Calculated properties

When silver copper indium sulfide (AgCuIn2S4) (I-4) is calculated with PBE (remark: doubtful), the mean nearest-neighbour distance is 2.409 Å.
When InGaSbAs (R3m) is calculated with PBE+D3(BJ), the volume per atom is 29.1 Å³ per atom.
When In2Ga3PSb4 (R3m) is calculated with PET-MAD-S 1.6 (machine-learned potential) (remark: without LO-TO splitting), the maximum zone-center phonon frequency (no LO-TO splitting) is 340 cm^-1.
We ran r2SCAN on Sn2ZnS3 (P-3m1) and found that its ΔHf is -0.43 eV/atom.
When ordered Ba0.5Ca0.5Si2 (C222_1) (+0.75% biaxial strain in the (010) plane) is calculated with SevenNet-0 (machine-learned potential), the volume per atom is 23.7 Å³ per atom.
We ran PBE on cotunnite-type BaI2 and found that its min. optical phonon freq. at Γ (imag. as negative) is 17.34 cm^-1.
When cubic perovskite CsPbF3 (-1.5% biaxial strain in the (001) plane) is calculated with mBJ, the calculated min. direct gap is 3.693 eV.
When scandium ruthenium iron oxide (ScRuFe2O6) (R3) is calculated with PBEsol, the volume per atom is 10.4 Å³ per atom.
When calcium magnesium arsenide (CaMg2As2) (P-3m1) (-0.8% biaxial strain in the (0001) plane) is calculated with HSE06@PBE, the calculated electronic band gap is 2.01 eV.
When the Mg-Zn-Cu compound MgZnCu (Imma) is calculated with PBE, the ΔHf is -0.19 eV/atom.
When calcium manganese phosphide (Ca2MnP2) (Cm) is calculated with PBE, the volume per atom is 21.9 Å³ per atom.
When ordered Ge0.1Si0.9 (I-4) is calculated with HSE06@PBE, the calculated electronic band gap is 1.15 eV.
When beryllium bromide (BeBr2) (Ibam) is calculated with r2SCAN+D3(BJ), the volume per atom is 26.4 Å³ per atom. In the lab, BeBr2 (Ibam) shows a volume of 26.77 Å³/atom (diffraction).
When HgZnSeTe (Pmm2) is calculated with mBJ, the calculated electronic band gap is 0.73 eV.
When the Pt-Au-Sn-Bi compound PtAuSn6Bi2 (C2) is calculated with PBEsol, the N(E) within ~0.2 eV of EF is 0.430 states/eV per atom.
We ran HSE06 on ordered Si0.5Sn0.25Ge0.25 (P-4m2) and found that its calculated electronic band gap is 0.78 eV.
When B2CS (R3m) is calculated with revPBE, the average electron effective mass is 0.37 m₀.
We ran PBE on lithium vanadium niobium oxide (Li2VNbO6) (Amm2) (remark: doubtful) and found that its direction-averaged hole mass mh (harmonic mean) is 3.147 m₀.
We ran SevenNet-l3i5+D3(BJ) (machine-learned potential) on Mo4S4SeTe3 (Cm) and found that its polycrystalline shear modulus in the Voigt-Reuss-Hill approximation is 15.42 GPa, its Hill Young's modulus EH is 41.87 GPa and its Poisson's ratio (Voigt–Reuss–Hill average) is 0.358.
When NaSc2AuO4 (C2/m) (-1.6% uniaxial strain along [100]) is calculated with MACE-MPA-0 (machine-learned potential), the energy relative to the unstrained structure is 1.934 meV per atom and the applied uniaxial stress (σ > 0 for tension) is -2.476 GPa.
We ran r2SCAN on Li4Cd2HfGeS8 (Pm) (at 0.5 GPa) and found that its volume per atom is 21.9 Å³ per atom.
We ran HSE06 on CdHgSSe (R3m) and found that its calculated electronic band gap is 0.73 eV.
We ran LAK on lithium manganese vanadium oxide (Li2MnV3O8) (R3m) (at 2 GPa, started as R3) and found that its total magnetic moment per atom is 0.57 Bohr magnetons per atom.
When strontium yttrium tantalum fluoride (Sr2YTaF12) (C222) is calculated with PBEsol, the volume per atom is 13.9 Å³ per atom.
We ran WC on Ag5PS4 (Cmc2_1) and found that its calculated min. direct gap is 0.752 eV.
When Cu2ZnSnS3Se (P1) is calculated with r2SCAN, the volume per atom is 20.6 Å³ per atom.
When SnSi3O8 (Cmmm) is calculated with PBEsol, the volume per atom is 8.9 Å³ per atom.
We ran GW (G0W0@PBEsol) on SnSSe (C2/m) and found that its calculated min. direct gap is 1.522 eV.
When Pt2NiCu9 (P4/mmm) (+2.4% shear strain between [001] and [100]) is calculated with PBEsol (remark: doubtful), the N(E) within ~0.4 eV of EF is 0.484 states/eV per atom and the stress in shear is 2.226 GPa.
When Zr2SeTe3 (P3m1) is calculated with rev-vdW-DF2, the mass density is 6.100 g/cm³, the mean nearest-neighbour distance is 2.850 Å, the cell length a is 3.847 Å, the unit-cell parameter c is 13.68 Å and the mean distance d_avg of the 6 nearest atoms from the Zr site is 2.871 Å.
When ordered PtS0.5Se1.5 (P3m1) (+2.4% uniaxial strain along [11-20]) is calculated with PBE+D3(BJ), the energy relative to the unstrained structure is 4.773 meV per atom and the applied uniaxial stress (σ > 0 for tension) is 3.391 GPa.
When orthorhombic PdSn is calculated with LDA+SOC, the N(E) within ~0.2 eV of EF is 0.249 states/eV per atom.